Calculated properties

* BiMgO2Cl (P4mm): r2SCAN+rVV10 ρ 5.63 g/cm^3, cohesive energy 4.31 eV atom⁻¹
* MnSnF6 (R-3): r2SCAN meta-GGA atomic volume 14 Å³/atom [experimental value: volume = 14.93 Å³/atom (diffraction)]
* thortveitite-type scandium disilicate: r2SCAN meta-GGA ρ 3.39 g/cm^3, decomposition energy ΔE_d (compound minus competing phases) -31 meV/atom, cohesive energy 6.83 eV atom⁻¹ [experimental value: density = 3.39 g/cm³]
* RbOH·2H2O (P4mm): r2SCAN+D3 total magnetic moment per atom 0.0 Bohr magnetons per atom
* Na2CdO2 (Pbcn): HSE06 hybrid DFT calculated direct band gap 2.39 eV
* FeVO3 (C2/m): r2SCAN+rVV10 total magnetic moment per atom 0.6 Bohr magnetons per atom [experimental value: FeVO3 (phase not stated): saturation moment per atom = 0.03 μB (4.2 K, at 11 kG, weak net moment, vibrating coil magnetometer)]
* KSnAs (P6_3mc): DFT (PBE) ρ 3.94 g/cm^3, decomposition energy ΔE_d (compound minus competing phases) -40 meV/atom, cohesive energy 2.74 eV atom⁻¹
* NdCuZnP2 (P3m1): DFT (PBE) (remark: 4f moments left out) total magnetic moment per atom 0.0 Bohr magnetons per atom
* Sc2As (P4/nmm): DFT (PBE) ρ 4.56 g/cm^3, decomposition energy ΔE_d (compound minus competing phases) 12 meV/atom, cohesive energy 4.72 eV atom⁻¹, density of states at the Fermi energy 0.80 per eV per atom
* Cs2PdSb2 (Cmcm): HSEsol atomic volume 38 Å³/atom
* W2BeB2 (Cmmm): r2SCAN meta-GGA total magnetic moment per atom 0.0 Bohr magnetons per atom
* iridarsenite (iridium diarsenide): r2SCAN meta-GGA ρ 10.73 g/cm^3, decomposition energy ΔE_d (compound minus competing phases) -115 meV/atom, cohesive energy 4.84 eV atom⁻¹ [experimental value: density = 10.92 g/cm³ (arsenopyrite, 298 K)]
* Al2ClF5 (Cmcm): r2SCAN+rVV10 atomic volume 16 Å³/atom
* Eu2MgCl6 (P-3): r2SCAN meta-GGA highest magnetic moment on any atom 6.89 μB, magnetization 0.77 T, magnetic energy difference ΔE = E_other − E_FM (lowest-energy other order) 0.0 meV per magnetic atom
* calcium pyrosulfate (P2_1): DFT (PBE) ρ 2.03 g/cm^3, decomposition energy ΔE_d (compound minus competing phases) -26 meV/atom, cohesive energy 4.77 eV atom⁻¹
* FeSCl (Pca21): r2SCAN+rVV10 total magnetic moment per atom 0.0 Bohr magnetons per atom
* PbBi2F8 (C2/m): r2SCAN+rVV10 total magnetic moment per atom 0.0 Bohr magnetons per atom
* NbMo2B6 (P6/mmm): r2SCAN meta-GGA B_0 305 GPa
* rubidium peroxide (Immm): HSE06 hybrid DFT calculated bandgap energy 3.5 eV
* Ba2La2NiTe2O12 (R-3): r2SCAN+U atomic volume 14 Å³/atom
* LiMn2Zn2P3 (P3m1): HSE06 hybrid DFT calculated direct band gap 1.25 eV
* NaCu3S2 (P-42m): HSE06 hybrid DFT total magnetic moment per atom 0.0 Bohr magnetons per atom
* LiSr2ReN4 (P21/m): r2SCAN meta-GGA atomic volume 15 Å³/atom
* NbSe2Cl2 (C2/m): vdW-DF-cx formation energy per atom -1.0 eV atom⁻¹